Computed values

C26H26S2 [P-1], at 1 GPa / DD-r²SCANH / calculated smallest direct gap: 3.915 eV
C4H7N3S2 [P2_1/c] / DFT-LDA (remark: doubtful: the cells may differ in a second way, such as a distortion that only some of them made, so their differences needn't come from the stated change) / calculated smallest direct gap: 1.564 eV
Cd8SeTe7 [Pmm2], in the unit cell of Hg8SeTe7 / HSE06 hybrid DFT / calculated smallest direct gap: 1.390 eV
wurtzite InSb [P63mc], -2.4% uniaxial strain along [0001] / r2SCAN meta-GGA / calculated smallest direct gap: 0.162 eV; vs observed: unstrained InSb (F-43m): band gap = 0.16 eV
CdNaI3 [R-3], ε_biax = +1% in the (0001) plane / HSE06 hybrid DFT / calculated smallest direct gap: 3.351 eV / hole mass (harmonic mean over directions): 1.058 m_e
GaAl2Cu3Se6 [C2] / r²SCAN+D3(BJ) (remark: doubtful: the cells may differ in a second way, such as a distortion that only some of them made, so their differences needn't come from the stated change) / calculated smallest direct gap: 1.092 eV
Hg4Cd2Se3S3 [P1] / M06-SX / calculated smallest direct gap: 0.767 eV
KHBr2 [I4/mcm], strained +1.5% in shear between [001] and [100] / evGW0@r²SCAN / calculated smallest direct gap: 7.289 eV
β-cesium lead bromide, under uniaxial strain of -2% in the [100] direction / r²SCANh / calculated smallest direct gap: 2.686 eV
Sr2CaO2I2 [C2/m] / RS-DDH / calculated smallest direct gap: 5.141 eV
NaKPo [P4/nmm] / HSE06 hybrid DFT / calculated smallest direct gap: 1.915 eV / median energy of the optical transitions: 4.995 eV
ytterbium tantalate [I4_1/amd] / DD-r²SCANH (remark: 4f levels left out) / calculated smallest direct gap: 7.097 eV